First-principles data

Q: What does CHGNet 0.3.0 (machine-learned potential) give for cubic MgVO$_3$ [#221]?
A: The atomic volume is 11.0 Å^3/atom.
As measured, MgVO3 (Cmmm) has a volume of 13.88 Å³/atom (diffraction).

Task: estimate the DFT-PBEsol result for tetragonal Ti$_2$HfCN$_2$ [#139].
Answer: atomic volume 10.4 Å^3/atom

Task: estimate the DFT-PBEsol result for tetragonal KCuO [#139].
Answer: atomic volume 19.4 Å^3/atom
As measured, KCuO (I4/mmm) has a volume of 19.82 Å³/atom (diffraction).

Q: What does r2SCAN+D3(BJ) give for gamma-GaSe (under biaxial strain of +1% in the (0001) plane)?
A: The atomic volume is 24.8 Å^3/atom.
Measurements on unstrained GaSe (P63/mmc) find a volume of 24.13 Å³/atom (diffraction).